Computed values

Within r2SCAN, AlScN<sub>2</sub> (110) (P4/mmm) (8.6 Å film) is found to have a calculated band gap E<sub>g</sub> of 1.82 eV.
Cd<sub>2</sub>MgTe<sub>3</sub> (P3m1) was studied in HSE06, where its calculated band gap E<sub>g</sub> equals 1.81 eV.
bismuth triselenide (010) (Pnma) (4.1 Å film) was studied in LDA, where its calculated band gap E<sub>g</sub> equals 0.98 eV. In experiments on bulk Bi2Se3 (phase not stated), the band gap is 0.3 eV (approximate value).
Within rev-vdW-DF2, the (11-20) surface of GeC5 (P3m1) (5.5 Å film) (remark: doubtful: the gap is so narrow that the bands may be crossed or inverted) is found to have a calculated band gap E<sub>g</sub> of 0.05 eV.
Within PW91, WCa<sub>2</sub>SeO<sub>8</sub> (I-4) is found to have a calculated band gap E<sub>g</sub> of 3.74 eV.
Within r2SCAN, a sheet of CrSiTe3 (R-3) (1 layer) is found to have a calculated band gap E<sub>g</sub> of 0.80 eV. As measured, bulk CrSiTe3 (layered rhombohedral R-3) has a band gap of 0.4 eV (single crystal, 300 K, UV-visible absorption).
A film, in (001) orientation, of titanium disilicide (about 7 Å thick, with W for the outermost Si) was studied in PBEsol, where its calculated band gap E<sub>g</sub> equals 0.00 eV.
Within HSE06@PBE, ZnBeO<sub>2</sub> (11-20) (P3m1) (4.5 Å film) is found to have a calculated band gap E<sub>g</sub> of 4.36 eV.
SnHgNbTa<sub>5</sub> (Pmm2) was studied in PBE, where its calculated band gap E<sub>g</sub> equals 0.00 eV.
Within PBE, silver hydrogen difluoride (11-20) (R-3m) (7.4 Å film) is found to have a calculated band gap E<sub>g</sub> of 1.90 eV.
Within PBEsol, scheelite-type rubidium pertechnetate (001) (9.8 Å film) is found to have a calculated band gap E<sub>g</sub> of 3.61 eV.
Within PBE, alpha-manganese monosulfide (001) (15.3 Å film) (remark: not the ground state) is found to have a calculated band gap E<sub>g</sub> of 0.00 eV.